HSE06 + spin-orbit coupling gives the interface of AlxGa1−xAs (x = 0.5) with InxGa1−xP (x = 0.5625), strained to GaAs (001) a conduction band offset Ec(In0.5625Ga0.4375P) − Ec(Al0.5Ga0.5As) of -0.279 eV, a valence band offset Ev(Al0.5Ga0.5As) − Ev(In0.5625Ga0.4375P) of 0.158 eV, a computed Eg(Al0.5Ga0.5As) of 1.96 eV and a computed Eg(In0.5625Ga0.4375P) of 1.84 eV.
r²SCAN+rVV10 with HSE06 band edges gives P-4m2 CdZnTe2(100) [zincblende (110)] on P63mc CdS(10-10) a valence band offset Ev(CdZnTe2) − Ev(CdS) of 0.935 eV and a conduction band offset Ec(CdZnTe2) − Ec(CdS) of 0.273 eV.
r²SCAN+rVV10 with HSE06 band edges gives YOI on PtTe2 a conduction band offset Ec(YOI) − Ec(PtTe2) of 1.42 eV.
r²SCAN+rVV10 gives Ru (10-11) covered by YCo5 (10-10) a work of interfacial separation of 4.80 J/m2, a shortest nearest-neighbour distance across the interface of 2.25 Å and a ΔΦ (YCo5 relative to Ru) of -0.158 eV.
r²SCAN with HSE06 band edges gives the Sc/InGaAs2 (001) metal-semiconductor junction (remark: this method failed a lab check: a barrier's change between two contacts on one III–V crystal; this method failed a lab check: a barrier's change between two nitrides or other such compounds on Si or Ge) an n-type SBH of -0.317 eV and a p-type SBH of 0.836 eV.
r²SCAN+rVV10 predicts that ZrSe3 (101) covered by Ba2Bi2O5 (100) has a work of interfacial separation of 0.408 J/m2, a shortest nearest-neighbour distance across the interface of 1.93 Å and an interfacial dipole energy of -1.91 eV.
DFT-r2SCAN gives the PtSi/BP (110) metal-semiconductor junction a specific interface energy γi of 1.48 J/m2.
r²SCAN with HSE06 band edges predicts that the Sr/ZnS (110) metal-semiconductor junction (remark: this method failed a lab check: a barrier's change between two contacts on one III–V crystal; this method failed a lab check: a barrier's change between two nitrides or other such compounds on Si or Ge) has an n-type SBH of 0.694 eV and a p-type SBH of 2.66 eV.
r²SCAN+rVV10 gives RuP2 (101) covered by Pt (100) (remark: this method failed a lab check: work of separation) a work of interfacial separation of 3.77 J/m2.
r²SCAN+rVV10 with HSE06 band edges predicts that the Cu6Sn5 (001)/SiO2 (101) (P43212) interface (remark: this method failed a lab check: a barrier's change between two metals on one substrate) has an n-type SBH of 3.45 eV and a p-type SBH of 4.14 eV.
r²SCAN+rVV10 gives R-3m CuGaO2(01-12) on F-43m AgI(110) a work of interfacial separation of 0.379 J/m2, a shortest nearest-neighbour distance across the interface of 2.32 Å and an interfacial dipole energy of -0.448 eV.
r²SCAN+rVV10 predicts that Pm-3m CsCl(110) on Pnma Sr3GeO(100) has a work of interfacial separation of 0.505 J/m2, a shortest nearest-neighbour distance across the interface of 2.87 Å and an interfacial dipole energy of -1.00 eV.
r²SCAN+rVV10 with HSE06 band edges gives the Dy (10-10)/AlGaAs2 (100) [zincblende (110)] interface (remark: this method failed a lab check: a barrier's change between two metals on one substrate; 4f levels left out) an n-type SBH of 0.838 eV and a p-type SBH of 0.912 eV.
r²SCAN+rVV10 predicts that Im-3m Na(111) on P63/mmc MoSe2(0001) (remark: this method failed a lab check: work of separation) has a work of interfacial separation of 0.557 J/m2.
DFT-r2SCAN predicts that Ag3O (P-31m) has an atomic volume of 15.2 Å³/atom. In experiments on it, the volume is 15.16 Å³/atom (diffraction).
r²SCAN+rVV10 with HSE06 band edges predicts that the Sb2Se3 (101)/Mg3P2 (110) heterojunction has a valence band offset Ev(Sb2Se3) − Ev(Mg3P2) of 0.222 eV and a conduction band offset Ec(Sb2Se3) − Ec(Mg3P2) of -0.668 eV.